According to DFT (PBE), Ga3P2As (space group I-4m2) has a volume per atom of 21.8 Å³ per atom.

According to r2SCAN meta-GGA, Mg2ZnO3 (space group P-3m1) (-1.5% uniaxial strain along [0001], other dimensions held) (remark: without LO-TO splitting) has a maximum zone-center phonon frequency (no LO-TO splitting) of 644 cm⁻¹.

At the DFT (PBEsol) level, NiO (space group P42/mnm) shows a ρ_calc of 5.735 g/cm3, an average distance from each atom to its closest neighbor of 1.874 Å, a cell parameter a of 5.534 Å, a c-axis lattice parameter of 2.825 Å and a mean Ni-site bond distance (CN = 4) of 1.895 Å. In the lab, NiO (Fm-3m) shows a density of 6.8 g/cm³ (theoretical density).

At the DFT (PBEsol) level, Zn5HgSTe5 (space group Cm) shows a mean Zn-site bond distance (CN = 4) of 2.591 Å.

According to rVV10, CdSnO2 (space group P4/nmm) (at 1.5 GPa) has a hole conductivity effective mass (directional harmonic mean) of 0.843 m0.

At the PET-OMat-S (machine-learned potential) level, HfZrVN3 (space group P3m1) shows a volume per atom of 11.0 Å³ per atom.

According to DFT-LDA, Ba2RuTaO6 (space group Fm-3m) has an enthalpy of formation of -2.92 eV/atom.

According to DFT (PBE), Na2PtO6 (space group R-3) (remark: doubtful) has an electron effective mass m* of 0.91 m0.

At the DFT (PBEsol) level, In7AlP7As (space group Pm) (+0.5% biaxial strain in the (001) plane) shows a volume per atom of 25.2 Å³ per atom.

According to PET-OMat-S (machine-learned potential), In8N7As (space group Fmm2) has a Debye temperature derived from elastic moduli of 344.2 K.

At the DFT (PBE) level, SnPbSe2 (space group R-3m) (-3.6% biaxial strain in the (10-10) plane) shows a volume per atom of 27.6 Å³ per atom.

According to AM05, SnGe4Te5 (space group Cm) has a hole conductivity effective mass (directional harmonic mean) of 0.194 m0.

According to DFT (PBEsol), Fe2CoMn (space group Cmcm) has a ρ_calc of 9.475 g/cm3, an average distance from each atom to its closest neighbor of 2.385 Å, a cell parameter a of 4.878 Å, a lattice parameter b of 8.397 Å, a c-axis lattice parameter of 3.861 Å and a mean Mn-site bond distance (CN = 14) of 2.548 Å.

According to DFT (PBE), Al4PAs2Sb (space group Amm2) has a hole conductivity effective mass (directional harmonic mean) of 0.230 m0, a VRH shear modulus G of 37.65 GPa, a VRH Young's modulus of 94.44 GPa, a polycrystalline Poisson's ratio ν (Hill average) of 0.254 and an empirically predicted hardness H_V of 5.684 GPa.

At the GW (G₀W₀@PBE) level, Al4Se3S (space group P3m1) shows a calculated band gap E_g of 2.13 eV.

At the PBE+D3(BJ) level, InAlO3 (space group R32) (+1% biaxial strain in the (0001) plane) (remark: doubtful) shows a hole conductivity effective mass (directional harmonic mean) of 1.769 m0.

At the DFT (PBE) level, WZ InP shows a bulk modulus of 61 GPa. As measured, InP (cubic, F-43m) has a bulk modulus of 71 GPa.

At the DFT (PBEsol) level, TaVC (space group P-3m1) shows a volume per atom of 12.2 Å³ per atom.

At the DFT (PBEsol) level, SiO2 (space group C2221) (+2% uniaxial strain along [001]) shows a volume per atom of 15.6 Å³ per atom. As measured, unstrained SiO2 (C2221) has a volume of 15.08 Å³/atom (diffraction).

At the r2SCAN meta-GGA level, Mg2TlAl (space group F-43m) shows a ρ_calc of 5.204 g/cm3, an average distance from each atom to its closest neighbor of 3.073 Å, a cell parameter a of 7.096 Å and a mean Al-site bond distance (CN = 8) of 3.073 Å.

According to PW91, Ag5CuBi2 (space group Pmm2) has a volume per atom of 20.8 Å³ per atom.

At the DFT (PBE) level, A-type Y2O3 (space group P-3m1) shows a calculated band gap E_g of 4.15 eV. In experiments on Y2O3 (Ia-3), the band gap is 5.6 eV (approximate value).

At the rev-vdW-DF2 level, GaAlP2 (space group P-4m2) (-1.5% uniaxial strain along [100]) shows an E(ε) − E(0) of 1.744 meV/atom and a tension-positive uniaxial stress of -1.965 GPa.

According to DFT (PBEsol), B2 MnNi (remark: not the ground state) has a net magnetization of 0.00 μ_B/atom.